{"compound": "SrAg2S2", "space_group": "#141", "system": "neutral V_Sr, simulation box of 30 atoms", "method": "r²SCAN", "calculated largest spacing between adjacent energy levels near the Fermi level [eV]": 2.321, "calculated energy gap between occupied and unoccupied states [eV]": 0.000}
{"compound": "Sr5SSe4", "space_group": "I4/mmm", "system": "neutral Sr vacancy (next to 4 S and 2 Se), 30-atom cell", "method": "HSE06", "remark": "doubtful: the moment doesn't fit the electron count, so bands are partly filled on this k-mesh", "calculated largest spacing between adjacent energy levels near the Fermi level [eV]": 2.182, "calculated energy gap between occupied and unoccupied states [eV]": 0.000, "total spin magnetic moment of the cell [μB]": 1.168, "maximum local spin moment [μB]": 0.513}
{"compound": "K4CdCl6", "space_group": "#167", "system": "Hg_Cd, site fraction 1/4", "method": "vdW-DF2", "calculated largest spacing between adjacent energy levels near the Fermi level [eV]": 3.496, "calculated energy gap between occupied and unoccupied states [eV]": 3.496}
{"compound": "ordered In0.2Ga0.8N", "space_group": "#8", "system": "neutral H_i, simulation box of 30 atoms", "method": "HLE17", "calculated largest spacing between adjacent energy levels near the Fermi level [eV]": 1.514, "calculated energy gap between occupied and unoccupied states [eV]": 0.000, "expt.": "In0.2Ga0.8N (alloy, P63mc): band gap 2.58 eV (film, 51 nm, band-edge photoluminescence peak)"}
{"compound": "Cd2HgZnS4", "space_group": "#1", "system": "neutral V_S (next to 3 Cd and 1 Zn), simulation box of 32 atoms", "method": "HSE12s", "calculated largest spacing between adjacent energy levels near the Fermi level [eV]": 2.135, "calculated energy gap between occupied and unoccupied states [eV]": 2.135}
{"compound": "ordered GeS0.375Se0.625", "space_group": "#1", "method": "B1WC", "calculated largest spacing between adjacent energy levels near the Fermi level [eV]": 1.717, "calculated energy gap between occupied and unoccupied states [eV]": 1.717}
{"compound": "SnGe6S3Te4", "space_group": "#8", "system": "neutral V_S (next to 3 Ge), simulation box of 28 atoms", "method": "PBEsol", "calculated largest spacing between adjacent energy levels near the Fermi level [eV]": 0.237, "calculated energy gap between occupied and unoccupied states [eV]": 0.237}
{"compound": "Ba2CaAl2P4", "space_group": "#12", "method": "r²SCAN", "calculated largest spacing between adjacent energy levels near the Fermi level [eV]": 0.723, "calculated energy gap between occupied and unoccupied states [eV]": 0.723}